C5FeO5 (C2/c), at 8 GPa; LDA; calculated band gap 3.31 eV
Nb3Au2 (I4/mmm), +1% biaxial strain in the (001) plane; r2SCAN; lattice constant a 3.434 Å; lattice constant c 15.14 Å; density 12.51 g/cm³; mean distance to the nearest neighbour 2.856 Å; shortest distance from Au to its first shell of neighbours 2.853 Å; longest distance from Au to its first shell of neighbours 3.434 Å [lab value: unstrained Nb3Au2 (I4/mmm): a = 3.38, c = 15.18 Å (diffraction)]